half-Heusler GePtTi
functional: DFT (PBEsol)
remark: without LO-TO splitting
ω_max(Γ): 248 cm-1

rock-salt hafnium monocarbide (space group Fm-3m), under biaxial strain of -1.5% in the (110) plane
functional: AM05
density of states within about 0.2 eV of the Fermi energy: 0.146 states/eV per atom

TaNbW2 (space group C2/m), C2/m order with 67% unlike pairs
functional: SCAN
remark: doubtful: it includes the strain energy of another functional's geometry
energy relative to the ordered P2/m structure: -8.935 meV atom⁻¹

ClPZn2 (space group P3m1), under biaxial strain of +1% in the (0001) plane
functional: PBE+D3(BJ)
lattice strain perpendicular to the (0001) planes: -0.561 %

Pb5S3Te2 (space group I4/mmm)
functional: LAK
mean atomic volume: 32.0 A^3/atom

cadmium(II) iodide, 2D slab
functional: PET-OMAD-S (machine-learned potential)
average in-plane Young's modulus of the sheet: 21.50 N/m

1T'-molybdenum ditelluride
functional: DFT-LDA
mean atomic volume: 24.8 A^3/atom
experiment: MoTe2 (P63/mmc): volume = 24.96 Å³/atom (diffraction)

zirconium dioxide (space group Pbcn)
functional: DFT (PBEsol)
remark: doubtful: it relaxed to a cell whose proportions differ from the given one's by over 8%
mean atomic volume: 11.2 A^3/atom
experiment: ZrO2 (P21/c): volume = 11.72 Å³/atom (diffraction)

hexagonal yttrium orthoaluminate
functional: MACE-MPA-0 (machine-learned potential)
enthalpy of formation: -3.38 eV/atom
experiment: YAlO3 (perovskite, Pnma): formation enthalpy = -1813.4 kJ/mol (298 K)

GaAl2As3 (space group P3m1)
functional: GFN1-xTB (tight binding)
mean atomic volume: 22.4 A^3/atom

ordered Hf0.5Zr0.5GeO4 (space group C2/m), uniaxially strained by +1.5% along [010]
functional: GW (G₀W₀@PBE)
calculated bandgap energy: 2.86 eV

SiPb (space group P63mc)
functional: r2SCAN meta-GGA
remark: doubtful: it includes the strain energy of another functional's geometry
enthalpy of formation: 0.43 eV/atom

ordered In0.75Al0.25P0.75As0.25 (space group P3m1), uniaxially strained by -0.75% along [0001]
functional: r2SCAN meta-GGA
cell parameter a: 4.128 Å
lattice parameter c: 13.49 Å
D_calc: 4.498 g/cc
mean nearest-neighbour distance: 2.492 Å
minimum first-shell distance around In: 2.538 Å
maximum first-shell bond length around indium: 2.621 Å

CuAl2-type CrSb2 (space group I4/mcm), spins ferromagnetic
functional: AM05
magnetic moment: 0.63 μ_B/atom
experiment: CrSb2 (I4/mcm): saturation moment per atom = 0.4 μB (saturation moment)

As3Ga4N (space group P3m1)
functional: PBE+D4
density of states within about 0.2 eV of the Fermi energy: 0.085 states/eV per atom

Mn4CdO8 (space group C2/m)
functional: revPBE
mean atomic volume: 12.7 A^3/atom